We ran r²SCAN on Zn2In [P63/mmc] and found that its volume is 18.8 Å^3/atom.
When CrHfSbO6 [Pnc2] is calculated with r2SCAN+U, the maximum local magnetic moment is 2.45 μ_B, the magnetisation μ_0M is 0.00 T and the magnetic energy difference ΔE = E_other − E_FM (lowest-energy other order) is -3 meV per magnetic atom.
We ran r²SCAN on Sc2ZrS5 [C2/m] and found that its volume is 22.6 Å^3/atom.
When BaNb2O4 [Pmmn] is calculated with r2SCAN+rVV10 with independent particles and HSE06's gap, the polarization-dependent absorption edge shift is 0.39 eV, the IPA optical dielectric constant is 7.67, the theoretical maximum solar cell efficiency for a film 500 nm thick is 28.0 % and the α(589 nm) is 6.50 per μm.
We ran r2SCAN+U on Cu2AlRhO4 [P-3m1] and found that its frequency of the highest optical mode at q = 0 neglecting LO–TO splitting is 767 cm⁻¹, its fraction of the total IR intensity in the strongest line is 31 %, its IR intensity of the strongest mode is 1482 km/mol per formula unit and its ΣI_IR/V (all modes) is 54.66 km/mol per Å³.
When Tl2PdAs4Se6S2 [Cm] is calculated with r2SCAN+rVV10, the lattice contribution to the thermal conductivity at room temperature, maximized over direction (Boltzmann equation, r2SCAN functional) is 0.37 W m⁻¹ K⁻¹.
We ran r²SCAN on Cs2Ga2O(AsO4)2 [P-1] and found that its bulk modulus B is 29 GPa.
We ran r²SCAN on the (02-21) Ba3Sn2SbO9 surface [P-3m1] and found that its surface energy γ is 0.84 J/m².
When SrMg5Pd [Cmcm] (spin-orbit: if heavy) is calculated with r²SCAN, the ρ_ph(300 K) along the best-conducting direction (r2SCAN, SOC-corrected where applicable) is 9.07 μΩ·cm, the resistivity anisotropy ρ_max/ρ_min (r2SCAN, with any spin-orbit correction) is 2.37, the Ziman resistivity ρ_e-ph at T = 77 K (r²SCAN plus SOC correction, if any) is 2.17 μΩ·cm, the r2SCAN phonon-limited temperature coefficient of resistivity α at room temperature with any correction for spin-orbit coupling is 0.363 % per K, the electron mean free time in the Drude model at room temperature is 17.6 fs and the r2SCAN plasma frequency is 4.48 eV.
We ran r²SCAN on the (110) TiFeRuSi surface [F-43m] (ISPIN = 1) and found that its surface energy γ is 2.78 J/m².
We ran B3LYP on CaGe3Se4 [P1] and found that its static dielectric constant κ is 21.7.
When B2 ZrZn is calculated with r²SCAN, the volumetric mass density is 7.09 g/cm³, the energy above the convex hull of competing phases is -29 meV atom⁻¹, the cohesion energy is 3.90 eV/atom and the D(E_F) is 0.16 per eV per atom.
When TiGeSi [Fdd2] is calculated with r²SCAN, the volumetric mass density is 5.53 g/cm³, the energy above the convex hull of competing phases is 97 meV atom⁻¹, the cohesion energy is 4.84 eV/atom and the D(E_F) is 0.36 per eV per atom.
When ullmannite-type IrSbSe [P213] is calculated with Meep, on r2SCAN with the gap of HSE06, the wire-grid extinction ratio (ER) at λ = 365 nm is 53.2 dB and the pass-axis transmittance of the wire grid at 365 nm is 55 %.
We ran r²SCAN on the (211) ErPt2 surface [Fd-3m] and found that its surface energy γ is 1.70 J/m².
We ran HSEsol on ordered Hg0.5Zn0.5SiAs2 [Pc] and found that its magnetic moment is 0.00 μB per atom.
We ran strained cells' levels (r2SCAN, without spin-orbit coupling) on RbSnGe2As3 [Pnma] (temperature: 300, bands: hse06, carriers: holes, doping: 19) and found that its DP constant for holes is 2.0 eV.
When TlCuO [I41/a] (temperature: 900, bands: hse06, carriers: electrons, doping: 19) is calculated with AMSET without the carriers' screening of phonons (r2SCAN's bands fitted to HSE06's, with spin-orbit coupling), the AMSET-calculated electron mobility μ_e at 900 K is 17 cm²/(V s), the μ_e (AMSET, 900 K, second-best axis) is 21 cm²/(V s), the polar optical phonon (POP) fraction of intrinsic electron scattering at 900 K is 97 %, the polar optical phonon scattering rate of electrons in the pure crystal at 900 K is 275.2 per ps, the AMSET carrier mobility at an n-type doping level of 10¹⁹ cm⁻³ and T = 900 K is 16 cm²/(V s) and the electron conductivity σ_n at 900 K (10¹⁹ electrons/cm³, AMSET) is 26 S/cm.
When Sb2TeS2 [Pnma] (temperature: 900, bands: hse06, carriers: holes, doping: 19) is calculated with AMSET without the carriers' screening of phonons (r2SCAN's bands fitted to HSE06's, with spin-orbit coupling), the S (AMSET, p = 10¹⁹ cm⁻³, T = 900 K) is 500 μV K⁻¹, the maximum p-type power factor at 900 K from AMSET is 2.6 μW/(cm K²), the doping-optimised p-type AMSET power factor along the most favourable axis at 900 K is 3.5 μW/(cm K²), the best-to-worst-axis S²σ ratio at 900 K from AMSET, at the hole concentration that maximises the best-axis S²σ is 1.9 and the p-type zT_max at 900 K for an assumed κ_lat is 0.20.
In the lab, PtS2 (P-3m1) shows a thermal conductivity of 85.6 W/(m K) (film, 4 nm, in the basal plane, 295 K, optothermal Raman). We ran Boltzmann equation in r2SCAN on PtS2 [Fd-3m] (temperature: 300) and found that its average lattice thermal conductivity at room temperature (r2SCAN) is 41.5 W m⁻¹ K⁻¹, its minimum over directions of the lattice thermal conductivity κ_l at room temperature from r2SCAN Boltzmann transport is 41.51 W m⁻¹ K⁻¹, its lattice thermal conductivity anisotropy ratio κ_max/κ_min at room temperature (BTE, r2SCAN) is 1.00, its mean fractional phonon linewidth at room temperature from r²SCAN Boltzmann transport calculations is 0.23 % and its ratio of coherence conductivity κ_c to total lattice thermal conductivity κ_L at room temperature (BTE with the r2SCAN functional) is 0.84 %.
We ran r²SCAN on NaZnAlS3 [Cc] and found that its formation energy is -1.25 eV/atom.
When CoRu3B6 [P3m1] (spin-orbit: if heavy) is calculated with r2SCAN with the coupling to phonons, the electronic heat capacity coefficient calculated with r2SCAN, after any correction for spin-orbit interaction is 3.79 mJ/(mol K²).
When Cd3In4Al [I4/mmm] is calculated with r2SCAN+rVV10, the current spin polarization (I_maj − I_min)/(I_maj + I_min) is 0.00 %, the root mean square Fermi velocity is 14.34 10⁵ m/s, the min. plasma freq. over all directions is 9.26 eV, the resistivity–mean free path product is 8.3 10⁻¹⁶ Ω m², the (ρλ)_min (best transport axis) is 8.1 10⁻¹⁶ Ω m² and the highest ρλ among the transport axes is 8.8 10⁻¹⁶ Ω m².
We ran PBEsol+DMFT at 600 K on Na2Ni2Co3AlO12 [P31m] (double counting: following, bands: pbesol, kelvin: 600) and found that its sensitivity of the electrical resistivity to a factor-of-ten decrease in the assumed scattering rate is 40 %, its S²σ (paramagnetic, DMFT, T = 600 K) is 2.9 μW/(cm K²) and its κ_e(600 K) from paramagnetic DMFT is 1.2 W m⁻¹ K⁻¹.